DFT results

ZrTiCoSi2 in I-4m2, #119; DFT-r2SCAN; net magnetic moment 0.33 μB/atom
YFeB in P4/nmm, #129, +3% (001) biaxial strain, out-of-plane dimension fixed; DFT-PBEsol (remark: doubtful); net magnetic moment 0.00 μB/atom
TiV2Mn in Fm-3m, #225; DFT (LDA); bulk modulus 213 GPa
AsOF in P21; DFT (LDA); volume 15.1 Å³/atom
Y3ZnGa2 in I4/mmm, #139, 67% unlike-species pairs, I4/mmm ordering; MS-B86bl; density of states within about 0.4 eV of the Fermi level 0.557 states/eV per atom
HgPb4S3Se2 in I4/mmm, #139; PBE0; calculated band gap 1.52 eV
CdSnZn2Te4 in I-4, #82, biaxial ε∥ = +1.5%, (001) plane; DFT-HSE06; lattice constant a 6.678 Å; lattice constant c 12.41 Å; density 5.234 g/cm³; mean distance to the nearest neighbour 2.752 Å; shortest distance from Cd to its first shell of neighbours 2.883 Å; longest distance from Cd to its first shell of neighbours 2.883 Å
Mg2BeCd3Te6 in P3m1, #156, biaxial ε∥ = -1.5%, (0001) plane; DFT-HSE06; strain normal to the (0001) plane 1.093 %
Bi6S4Se2Te3 in Cm, #8; rev-vdW-DF2 (remark: doubtful); hole mass (harmonic mean over directions) 0.284 m_e
Ti2Ge in I4/mcm, #140; DFT-PBEsol; elastic constant C33 275.4 GPa; elastic constant C44 121.8 GPa; Poisson's ratio (Hill average) 0.216; longitudinal speed of sound in a polycrystal 6.763 km/s; transverse speed of sound in a polycrystal 4.070 km/s; elastic Debye temperature 534.2 K
Sb4Te3 in R-3m, #166; DFT-PBEsol; bulk modulus 44 GPa
V3IrN in Pm-3m, #221; DFT-r2SCAN; bulk modulus 284 GPa
Na2ThSb2 in P-3m1; SevenNet-0 (machine-learned potential); volume 31.9 Å³/atom
Rb4NaH5 in R-3m; DFT-HSE06; calculated smallest direct gap 3.965 eV
α-BaCu2Se2; DFT-HSE06; calculated smallest direct gap 1.731 eV; vs expt.: band gap = 1.63 eV (diffuse reflectance)
PdPt2AgO6 in Cmmm, +1.6% biaxial strain in the (001) plane; DFT-r2SCAN; volume 11.9 Å³/atom
NaLiZnS2 in P3m1, #156; DFT-PBEsol; mean electron effective mass 0.20 m_e
CdSiP2 chalcopyrite, -1.6% uniaxial deformation along [110]; GW (G0W0 from r2SCAN); calculated band gap 2.09 eV; vs expt.: unstrained CdSiP2 (chalcopyrite, I-42d): band gap = 2.2 eV (298 K)
NbPt6Ga in P4/mmm; DFT-r2SCAN; elastic constant C33 340.9 GPa; elastic constant C44 103.0 GPa; Poisson's ratio (Hill average) 0.338; longitudinal speed of sound in a polycrystal 4.545 km/s; transverse speed of sound in a polycrystal 2.247 km/s; elastic Debye temperature 302.0 K
C6H4F8N2O6 in P-1, #2, +1.6% (100) biaxial strain, out-of-plane dimension fixed; GW (G0W0 from HSE06); calculated smallest direct gap 9.825 eV
Rb2LaReN4 in I-4, #82, under an applied pressure of 0.5 GPa; DFT-HSE06; lattice constant a 6.281 Å; lattice constant c 8.736 Å; density 5.320 g/cm³; mean distance to the nearest neighbour 2.186 Å; change in volume -1.352 %
MgHgSn2P4 in I-4, #82; DFT-PBEsol; hole mass (harmonic mean over directions) 0.138 m_e; shear modulus (Hill average) 27.98 GPa; Young's modulus (Hill average) 73.19 GPa; elastic constant C11 87.46 GPa; elastic constant C12 52.13 GPa
BiNiO3 in Imma, #74; DFT-PBEsol (remark: doubtful); energy relative to the R-3c structure -1.92 meV/atom
Ga4Al3In3P4Sb6 in Cm, #8; DFT-HSE06; volume 26.9 Å³/atom
Cu4ZnCdSi2S4Se4 in P1, #1, +1% uniaxial deformation along [010]; DFT-PBEsol; volume 19.8 Å³/atom
BaPdPO6 in P312, #149; DFT-PBEsol; bulk modulus 115 GPa
Rb3NbO4 in I-42m, #121; SCAN+rVV10; hole mass (harmonic mean over directions) 4.008 m_e
RuAl2 in Fm-3m, #225, lattice fixed to that of PtAl2; DFT-PBEsol; density of states within about 0.2 eV of the Fermi level 0.431 states/eV per atom; mean Fermi velocity 7.355 10⁵ m/s; shear modulus (Hill average) 40.85 GPa; Young's modulus (Hill average) 109.4 GPa; elastic constant C11 167.0 GPa; elastic constant C12 86.09 GPa
HfPtSe4 in P1, #1, 33% unlike-species pairs, Cm ordering; rev-vdW-DF2; density 7.928 g/cm³; mean distance to the nearest neighbour 2.583 Å
ScTa2Al4 in I4/mmm, #139; HISS+SOC; calculated band gap 0.00 eV
W3Cr3C2N4 in P3m1, #156; DFT-r2SCAN; density of states within about 0.4 eV of the Fermi level 0.506 states/eV per atom; spin polarisation near the Fermi level 36.77 %; largest spin moment on one atom 2.631 μB
CrIr2 in Cmcm, #63; DFT-r2SCAN; formation energy -0.12 eV/atom